Simulation summary

Crystal & Symmetry & System & measured & Theory & Remark & Result \\
\hline
orthorhombic Mo$_2$WTa$_2$ & Fmmm, no. 69 & +1.6% axial strain along [001] at fixed cross-section & - & DFT-PBEsol & - & calculated band gap 0.00 eV \\
chalcopyrite magnesium silicon nitride & I-42d, no. 122 & -2.4% biaxial strain parallel to (001) & - & DFT (LDA) & - & energy relative to the unstrained cell 6.798 meV/atom; mean in-plane stress, positive in tension -4.486 GPa \\
monoclinic Ti$_3$VSi$_2$Ge$_2$ & Pm, no. 6 & - & - & PET-OMAD-S (machine-learned potential) & - & shear modulus (Hill average) 82.03 GPa; Young's modulus (Hill average) 207.0 GPa; Poisson's ratio (Hill average) 0.262; longitudinal speed of sound in a polycrystal 6.723 km/s; transverse speed of sound in a polycrystal 3.819 km/s; elastic Debye temperature 517.0 K \\
Ba2Pd7Hg3O14 & C2/m & +2.4% uniaxial strain along [001], other dimensions held & - & DFT-PBE & - & density of states within about 0.4 eV of the Fermi level 0.197 states/eV per atom; energy relative to the unstrained cell 5.492 meV/atom; uniaxial stress, positive in tension 4.869 GPa \\
cubic VInSr$_2$O$_6$ & Fm-3m, no. 225 & +1.5% shear deformation between [110] and [001] & - & PW91 & doubtful & mean electron mass 2.10 electron masses \\
hexagonal AlB$_5$P$_6$ & P-62m, no. 189 & pressurized to 2 GPa & - & PBE+D3 & - & calculated smallest direct gap 0.387 eV \\
monoclinic hafnium oxide & P2$_1$/c, no. 14 & pressurized to 6 GPa & HfO2 (P21/c) at ambient pressure: volume 11.53 Å³/atom (diffraction) & WC & - & volume 11.0 Å³ per atom \\
HfCo4Al8 & I4/mmm & - & - & DFT-PBE & - & energy of formation -0.49 eV per atom \\
HfPtSe4 & P-3m1 & - & - & r2SCAN+rVV10 & - & energy of formation -1.00 eV per atom \\
rhombohedral SrBaPI & R3m, no. 160 & - & - & PET-OMAD-S (machine-learned potential) & - & energy of formation -1.49 eV per atom \\
Nb & Fm-3m & - & Nb (Im-3m): volume 17.98 Å³/atom (diffraction) & revPBE & - & volume 18.9 Å³ per atom \\
tetragonal Cu$_7$Co$_2$Fe$_3$ & P-4m2, no. 115 & - & - & RPBE & - & density of states within about 0.4 eV of the Fermi level 0.880 states/eV per atom; spin polarisation near the Fermi level -63.54 %; largest spin moment on one atom 2.668 μB \\